With hybrid DFT (HSE06), we obtain for the (120) surface of Zn2InTaN4 (Pmn21) (ending in ZnN over In, N and ZnN, from the bulk band edges) an electron affinity of 3.05 eV.
Calculations on orthorhombic Ba2LaInTe5(100) (Cmc21) (terminated by Ba2LaInTe5 over Ba2LaInTe5, from the bulk band edges) with r2SCAN+rVV10 yield an electron affinity of 3.81 eV.
With DFT (r2SCAN), we obtain for monoclinic Sr2TmTaO6(010) (P21/c) (terminated by O over O and SrO, from the bulk band edges) (remark: 4f levels left out) an electron affinity of 2.08 eV.
Calculations on triclinic C10H8CdClN3O2(010) (P-1) (terminated by Cl over 2 H, from the bulk band edges) with r2SCAN+rVV10 yield an electron affinity of 3.66 eV.
Calculations on orthorhombic CoMoTeO6(001) (P21212) (terminated by 2 O over Mo, from the bulk band edges) with r2SCAN+U+rVV10 yield an electron affinity of 4.86 eV.
With hybrid DFT (HSE06), we obtain for the (111) surface of ThRhSb (F-43m) (ending in Sb over Rh, from the bulk band edges) an electron affinity of 4.20 eV.
Calculations on double perovskite La2MgPtO6(111) (terminated by O over 3 O, from the bulk band edges) with hybrid DFT (HSE06) yield an electron affinity of 2.49 eV.
Calculations on monoclinic CaBiO3(001) (P21/c) (terminated by CaO over CaO, from the bulk band edges) with hybrid DFT (HSE06) yield an electron affinity of 2.92 eV.
With DFT (r2SCAN), we obtain for double perovskite Sr2YbSbO6(10-1) (terminated by O over O and O, from the bulk band edges) an electron affinity of 4.84 eV.
With hybrid DFT (HSE06), we obtain for the (010) surface of Sr4Te3S (P2/c) (ending in Sr2TeS over 2 Sr, from the bulk band edges) an electron affinity of 2.15 eV.
Calculations on the (100) surface of ZnMo2O4 (Fd-3m) (ending in Mo2O4 over Zn, from the bulk band edges) with r2SCAN+U yield an electron affinity of 2.04 eV.
With hybrid DFT (HSE06), we obtain for monoclinic NaCr3O8(001) (C2/m) (terminated by half a layer of Na over O, from the bulk band edges) an electron affinity of 3.66 eV.
Calculations on monoclinic cesium yttrium pyrophosphate(010) (P21/c) (terminated by O over O, O and O, from the bulk band edges) with DFT (r2SCAN) yield an electron affinity of 1.49 eV.
Calculations on triclinic Ca(H2SO4)2(HSO4)2(001) (P-1) (terminated by HO over O, from the bulk band edges) with r2SCAN+rVV10 yield an electron affinity of 1.74 eV.
Calculations on orthorhombic silver tetraiodozincate(110) (Pmn21) (terminated by Zn over I, from the bulk band edges) with r2SCAN+rVV10 yield an electron affinity of 3.56 eV.
With DFT (r2SCAN), we obtain for monoclinic YSnF7(10-1) (P21/c) (terminated by YF2 over 3 F, from the bulk band edges) an electron affinity of 3.44 eV.
Calculations on tetragonal BaMg2F6(100) (P4/mmm) (terminated by half a layer of BaF2 over Mg2F4, from the bulk band edges) with DFT (r2SCAN) yield an electron affinity of -0.23 eV.
With hybrid DFT (HSE06), we obtain for sulvanite copper niobium sulfide(110) (terminated by half a layer of Cu2S2 over CuNbS2, from the bulk band edges) an electron affinity of 2.93 eV.
Calculations on the (001) surface of Ag2ZnGeTe4 (I-4) (ending in half a plane of AgZn over 2 Te, from the bulk band edges) with r2SCAN+rVV10 yield an electron affinity of 3.87 eV.
Calculations on monoclinic AuSbTe(001) (C2/c) (terminated by Sb over Au, from the bulk band edges) with r2SCAN+rVV10 yield an electron affinity of 4.74 eV.
With hybrid DFT (HSE06), we obtain for trigonal InGeSe3(0001) (P-31m) (terminated by 3 Se over Ge, from the bulk band edges) an electron affinity of 4.83 eV.
Calculations on the (100) surface of Pr(SO4)Cl (P21/c) (ending in half a plane of O over SO, from the bulk band edges) with hybrid DFT (HSE06) (remark: 4f levels left out) yield an electron affinity of 3.20 eV.
Calculations on trigonal CBTS(10-10) (P3121) (terminated by S over CuS, from the bulk band edges) with DFT (r2SCAN) yield an electron affinity of 3.83 eV. Experimentally, BaCu2SnS4 (P3121) has an electron affinity of 3.28 eV (film, UPS and inverse photoemission).
Calculations on the (11-20) surface of NaSm3SiS7 (P63) (ending in half a plane of Na2Si2S2 over 2 S, from the bulk band edges) with hybrid DFT (HSE06) (remark: 4f levels left out) yield an electron affinity of 3.30 eV.
Calculations on monoclinic Ag2CdSiSeS3(110) (Cm) (terminated by half a layer of Se over Cd, from the bulk band edges) with DFT (r2SCAN) yield an electron affinity of 4.25 eV.
With hybrid DFT (HSE06), we obtain for tetragonal Ba2Ag2CoO2Se2(001) (I4/mmm) (terminated by half a layer of Se over 2 Ag, from the bulk band edges) an electron affinity of 4.69 eV.
Calculations on orthorhombic Ca3MnN3(010) (Cmcm) (terminated by Ca over 2 Ca, from the bulk band edges) with hybrid DFT (HSE06) (remark: The ionisation energy lies outside the usual range, so it may be wrong) yield an electron affinity of 0.97 eV.
Calculations on monoclinic NbS4(010) (C2/c) (terminated by S over 2 S, from the bulk band edges) with r2SCAN+rVV10 yield an electron affinity of 3.55 eV.
With hybrid DFT (HSE06), we obtain for monoclinic CuSiF6·4H2O(111) (P21/c) (terminated by F over 2 H, from the bulk band edges) an electron affinity of 3.69 eV.
Calculations on clinopyroxene NaInGe2O6(110) (terminated by O over InO, from the bulk band edges) with hybrid DFT (HSE06) yield an electron affinity of 4.09 eV.
Calculations on orthorhombic CdAsP(001) (I212121) (terminated by P over 2 Cd, from the bulk band edges) with DFT (r2SCAN) yield an electron affinity of 4.52 eV.
With hybrid DFT (HSE06), we obtain for the (001) surface of chalcostibite CuSbS2 (Pnma) (ending in CuS over S, from the bulk band edges) an electron affinity of 4.12 eV. As measured, CuSbS2 (Pnma) has an electron affinity of 3.43 eV (XPS).